First-principles data

compound  symmetry  lab value  theory  bulk modulus [GPa]
thorium tin oxide ThSn₂O₆  C2/m  -  DFT (r2SCAN)  148
Hf₆C₅N  C2/m  -  DFT (r2SCAN)  253
BaZnAsF  P4/nmm  bulk modulus 56 GPa (powder, synchrotron XRD in a diamond anvil cell to 17.5 GPa)  DFT (r2SCAN)  55
potassium barium oxide K₂Ba₂O₃  C2/m  -  DFT (r2SCAN)  36
LaNiB₃O₇  Cmme  -  r²SCAN+U  208
pyrochlore Tl₂Ge₂O₇  -  -  r²SCAN+rVV10  214
Re-Ru compound ReRu  P6̄m2  -  DFT (r2SCAN)  370
alpha-chromic phosphate  -  -  r²SCAN+U  121